How well do first-principles methods describe ZrS3 (P21/m)?

### Band gap
| source | value | notes |
|---|---|---|
| expt. | 2.17 eV | optical gap, monoclinic, single crystal, optical transmission |
| expt. | 2.08 eV | optical gap, ZrSe3 type, single crystal, indirect exciton gap, E perpendicular to b, optical absorption |
| expt. | 2.0 eV | roughly, at an unstated temperature |
| HSE06, with r2SCAN's spin-orbit correction | 1.97 eV | calculated |
| TASK | 1.89 eV | calculated |
| optB86b-vdW | 1.06 eV | calculated |
| HSE | 1.98 eV | calculated |
| PBE0 | 2.68 eV | calculated |
| LDA | 0.94 eV | calculated |
| r²SCAN | 1.44 eV | calculated |
| GW (G₀W₀@r2SCAN) | 2.26 eV | calculated |
| B1WC | 2.04 eV | calculated |
| GGA-PBE | 1.03 eV | calculated |
| GW (G₀W₀@PBE) | 1.92 eV | calculated |
| r2SCAN+D4 | 1.47 eV | calculated |
| DD-RSH-CAM | 2.17 eV | calculated |
| GGA-PBEsol | 0.92 eV | calculated |

### Direct gap
| source | value | notes |
|---|---|---|
| expt. | 2.57 eV | smallest direct gap, ZrSe3 type, single crystal, E perpendicular to b, optical absorption |
| GGA-PBE | 1.17 eV | calculated |
| rSCAN | 1.56 eV | calculated |
| HSE | 2.06 eV | calculated |
| GGA-PBEsol | 1.02 eV | calculated |
| PBE+D3 | 1.17 eV | calculated |
| r²SCAN | 1.53 eV | calculated |
| GW (G₀W₀@r2SCAN) | 2.34 eV | calculated |
| HISS+SOC | 2.45 eV | calculated |
| r2SCAN+D3(BJ) | 1.55 eV | calculated |
| PBE0 | 2.70 eV | calculated |
| LC-ωPBE | 6.95 eV | calculated |
| SCAN+rVV10 | 1.50 eV | calculated |
| GW (G₀W₀@PBE) | 2.06 eV | calculated |
| r2SCANh | 2.09 eV | calculated |

### Formation energy
| source | value | notes |
|---|---|---|
| expt. | -619.8 kJ/mol, or -1.606 eV/atom | formation enthalpy, powder, assessed value from Chemical Thermodynamics of Zirconium |
| r²SCAN | -1.418 eV/atom | calculated |
| PBE0 | -1.394 eV/atom | calculated |
| MACE-MPA-0+D3(BJ) (machine-learned potential) | -1.362 eV/atom | calculated |
| optB86b-vdW | -1.333 eV/atom | calculated |
| SCAN | -1.425 eV/atom | calculated |
| HSE | -1.384 eV/atom | calculated |
| BEEF-vdW | -1.242 eV/atom | calculated |
| LDA | -1.44 eV/atom | calculated |
| vdW-DF3-opt2 | -1.338 eV/atom | calculated |
| r2SCAN+D3(BJ) | -1.523 eV/atom | calculated |
| MS2 | -1.357 eV/atom | calculated |
| rVV10 | -1.283 eV/atom | calculated |
| GGA-PBEsol | -1.296 eV/atom | calculated |
| GGA-PBE | -1.235 eV/atom | calculated |

### Electron mobility at 300 K
| source | value | notes |
|---|---|---|
| expt. | 10.3 cm²/(V s) | 2.3e+16 carriers per cm³, 289 K, Hall mobility, Hall effect |
| PBEsol on HSE06 bands+SOC | 51.03 cm²/(V s) | calculated |

### Density
| source | value | notes |
|---|---|---|
| expt. | 3.66 g/cm³ | monoclinic, 298 K |
| expt. | 3.82 g/cm³ | - |
| HSE06+D3 | 3.688 g/cm³ | calculated |
| PBE+D3(BJ) | 3.844 g/cm³ | calculated |
| r2SCAN+D3(BJ) | 3.744 g/cm³ | calculated |
| r²SCAN | 3.59 g/cm³ | calculated |
| HSEsol | 3.74 g/cm³ | calculated |
| optB86b-vdW | 3.75 g/cm³ | calculated |
| vdW-DF3-opt2 | 3.78 g/cm³ | calculated |
| r2SCAN+rVV10 | 3.72 g/cm³ | calculated |
| rev-vdW-DF2 | 3.75 g/cm³ | calculated |
| r2SCAN+U+rVV10 | 3.72 g/cm³ | calculated |
| r2SCAN+D4 | 3.68 g/cm³ | calculated |

### Highest zone-center phonon (calculated without LO-TO splitting)
| source | value | notes |
|---|---|---|
| expt. | 530 cm⁻¹ | ZrSe3 type, Ag mode, S-S pair stretch, Raman |
| expt. | 529 cm⁻¹ | 298 K, Ag mode, Raman |
| PBE0 | 561 cm⁻¹ | calculated |
| MACE-MPA-0+D3(BJ) (machine-learned potential) | 490.5 cm⁻¹ | calculated |
| PET-OMAD, harmonic, on a structure that the potential relaxed and DFT didn't | 518 cm⁻¹ | calculated |
| GGA-PBE | 519 cm⁻¹ | calculated |
| optB86b-vdW | 506 cm⁻¹ | calculated |
| revPBE | 524 cm⁻¹ | calculated |
| HSE | 558 cm⁻¹ | calculated |
| MS2 | 525 cm⁻¹ | calculated |
| r²SCAN | 541 cm⁻¹ | calculated |
| PBEsol, harmonic, on the crystal relaxed again in that | 514 cm⁻¹ | calculated |
| SCAN | 532 cm⁻¹ | calculated |
| HSE06+D3(BJ) | 555.1 cm⁻¹ | calculated |
| LDA | 507.1 cm⁻¹ | calculated |
| r2SCAN+rVV10 | 537 cm⁻¹ | calculated |